{"compound": "tetragonal In2Rh4HfSi", "space_group": "No. 123", "system": "-1% (001) biaxial strain", "method": "PET-OMat-S (machine-learned potential)", "strain energy [meV/atom]": 2.041, "average in-plane stress (σ_xx + σ_yy)/2 (tensile > 0) [GPa]": -2.086}
{"compound": "trigonal MoVSiC3", "space_group": "No. 156", "method": "RPA@r²SCAN", "ΔE_f [eV/atom]": 0.25}
{"compound": "tetragonal silver gallium telluride", "space_group": "No. 122", "system": "+1.5% (001) biaxial strain", "method": "r2SCAN", "V/N [Å^3/atom]": 30.9, "experiment": "unstrained AgGaTe2 (I-42d): volume = 29.51 Å³/atom (diffraction)"}
{"compound": "orthorhombic InGa5P4Sb2", "space_group": "No. 25", "method": "HSE06", "theoretical band gap E_g [eV]": 1.02}
{"compound": "trigonal BiHfLaO6", "space_group": "No. 149", "method": "r2SCAN", "elastic constant C33 [GPa]": 135.7, "elastic constant C44 [GPa]": 56.09, "Poisson's ratio (Voigt–Reuss–Hill average)": 0.324, "speed of sound (longitudinal, polycrystalline) [km s⁻¹]": 5.061, "polycrystalline transverse sound velocity [km s⁻¹]": 2.581, "θ_D from the mean sound velocity [K]": 348.4}
{"compound": "La2CrRu3P4", "space_group": "P-4m2", "method": "r²SCAN+SOC", "net spin moment [Bohr magnetons per atom]": 0.30}
{"compound": "orthorhombic NiIrMnTa", "space_group": "No. 47", "method": "vdW-DF-C09", "theoretical band gap E_g [eV]": 0.00}
{"compound": "tetragonal SnNiPt5Si2", "space_group": "No. 119", "system": "same cell size and shape as Pt5NiGeSi2", "method": "AM05", "average DOS within approximately ±0.2 eV of the Fermi level [states/eV per atom]": 0.325}
{"compound": "tetragonal Cu2Pt9Ti", "space_group": "No. 139", "system": "I4/mmm-type order, 56% pairs of dissimilar atoms", "method": "MACE-MPA-0 (machine-learned potential)", "V/N [Å^3/atom]": 14.9}
{"compound": "trigonal Cr2ZrSiC4", "space_group": "No. 156", "method": "MACE-MPA-0 (machine-learned potential)", "ΔE_f [eV/atom]": 0.22}
{"compound": "TiSHCl", "space_group": "R3m", "method": "HSE06+D3", "theoretical band gap E_g [eV]": 2.14}
{"compound": "CaSnBi2O8", "space_group": "Cmmm", "method": "HSEsol", "theoretical direct band gap [eV]": 0.843}
{"compound": "tetragonal barium titanium selenide", "space_group": "No. 99", "method": "WC", "average DOS within approximately ±0.2 eV of the Fermi level [states/eV per atom]": 0.255}
{"compound": "Mn3Co4Pb", "space_group": "P4/mmm", "method": "SOGGA", "net spin moment [Bohr magnetons per atom]": 1.63}
{"compound": "cubic RuTlCsBr6", "space_group": "No. 216", "method": "AM05", "net spin moment [Bohr magnetons per atom]": 0.22}
{"compound": "monoclinic nickel monosilicide", "space_group": "No. 12", "system": "same cell size and shape as NiGe", "method": "LDA", "average DOS within approximately ±0.2 eV of the Fermi level [states/eV per atom]": 0.374}
{"compound": "hexagonal ZnCuHf", "space_group": "No. 189", "method": "PBEsol", "V/N [Å^3/atom]": 15.3}
{"compound": "rhombohedral ordered SnS0.4Se0.4Te0.2", "space_group": "No. 160", "system": "+0.8% (10-10) biaxial strain", "method": "HSE06", "cell parameter along the c axis [Å]": 53.57, "crystallographic density D_x [g cm⁻³]": 5.669, "average nearest-neighbor distance [Å]": 2.848, "minimum first-shell distance around S [Å]": 2.761, "longest S bond length in the first coordination shell [Å]": 3.163, "perpendicular strain ε_⊥ along the (10-10) normal [%]": -0.610}
{"compound": "cubic Co2Np", "space_group": "No. 227", "method": "PBEsol", "net spin moment [Bohr magnetons per atom]": 0.67}
{"compound": "orthorhombic HgLi2GeS2Se2", "space_group": "No. 42", "method": "r2SCAN", "remark": "doubtful", "hole conductivity effective mass (directional harmonic mean) [m0]": 1.083}
{"compound": "triclinic C9H6FNO3S", "space_group": "No. 2", "method": "r²SCAN+D3(BJ)-ATM", "ΔE_f [eV/atom]": -0.29}
{"compound": "C16H4F10N4", "space_group": "P-1", "system": "at 4 GPa", "method": "rev-vdW-DF2", "theoretical direct band gap [eV]": 1.936}
{"compound": "Bi3SbSeTe5", "space_group": "R3m", "system": "+3% biaxial strain in the (0001) plane, other dimensions held", "method": "rev-vdW-DF2", "remark": "doubtful: the gap is so narrow that the bands may be inverted", "average electron effective mass [m0]": 0.10}
{"compound": "CuAu-ordered GaP0.5As0.5", "system": "+2% (001) biaxial strain", "method": "r²SCAN+rVV10", "theoretical direct band gap [eV]": 1.283, "experiment": "GaP0.5As0.5 (alloy, F-43m): smallest direct gap = 2.04 eV (polycrystal, 1e+17 carriers per cm³, 300 K, electroreflectance)"}